First-principles data

| compound | space group | case | theory | result | experimental value |
|---|---|---|---|---|---|
| pyrite-type cobalt diselenide | - | - | DFT (LDA) | vL 5.70 km/s; shear-wave speed 3.31 km/s; θ_Debye 439 K | Debye temperature 345 K (calorimetric, low-temperature specific heat) |
| zabuyelite (Li2CO3) | C2/c | - | BEEF-vdW, with its ensemble's spread | formation energy from the elements -1.95 eV atom⁻¹ | formation enthalpy -1215.9 kJ/mol (298 K) |
| Ce3Pd3Bi4 | No. 220 | - | LAK | V/N 26.9 A^3/atom | - |
| ScF3 | Pm-3m | on the r2SCAN structure | r²SCAN with independent particles and HSE06's gap, at 589 nm | index of refraction (n) 1.43; refractive index anisotropy (Δn) 0.000 | refractive index 1.401 (at 589 nm, only one index listed) |
| C40 vanadium disilicide | No. 181 | - | MS2 | formation energy from the elements -0.36 eV atom⁻¹ | formation enthalpy -30 kcal/mol (298 K) |
| Lu5In3 | P63/mcm | - | DFT-PBE | formation energy from the elements -0.33 eV atom⁻¹ | - |
| wurtzite-stannite Li2CdGeS4 | - | - | optB88-vdW | V/N 21.4 A^3/atom | volume 21.10 Å³/atom (296 K, diffraction) |
| CaZn2 | Imma | - | SCAN | elastic stiffness coefficient c33 78.6 GPa; elastic stiffness coefficient c44 27.0 GPa; elastic stiffness coefficient c66 18.4 GPa | - |
| η-AuSn4 | Ccce | - | SCAN | a-axis lattice constant 6.498 Å; b lattice parameter 11.855 Å; c-axis lattice parameter 6.513 Å | a = 6.547, b = 11.757, c = 6.496 Å (X-ray diffraction, on the paper's own axes) |
| rock salt potassium bromide | - | - | DFT-PBEsol | formation energy from the elements -1.74 eV atom⁻¹ | formation enthalpy -392.1 kJ/mol (298 K, thermochemical tables) |
| cubic rubidium borohydride | No. 216 | - | BLYP | formation energy from the elements -0.45 eV atom⁻¹ | RbBH4 (Fm-3m): formation enthalpy -246 kJ/mol (298 K) |
| K2Sn2S5 | No. 15 | after r2SCAN+rVV10 structural relaxation | LC-ωPBE | calculated band gap Eg 7.16 eV | band gap 2.36 eV (monoclinic) |
| alpha-GeSe | Pnma | - | DFT-PBEsol | calculated smallest direct band-gap energy Eg,dir 0.75 eV | smallest direct gap 1.21 eV (orthorhombic layered, 300 K, photoreflectance) |
| filled skutterudite EuRu4Sb12 | - | - | B3LYP | site-resolved spin magnetic moment of Eu 6.97 Bohr magnetons | - |
| powellite (calcium molybdate) | - | - | revPBE | V/N 14.0 A^3/atom | volume 12.99 Å³/atom (298 K, diffraction) |
| cubic thallium(III) oxide | - | - | revPBE+D3 | formation energy from the elements -0.64 eV atom⁻¹ | formation enthalpy -394.6 kJ/mol (Mn2O3 type (D5_3), 298 K) |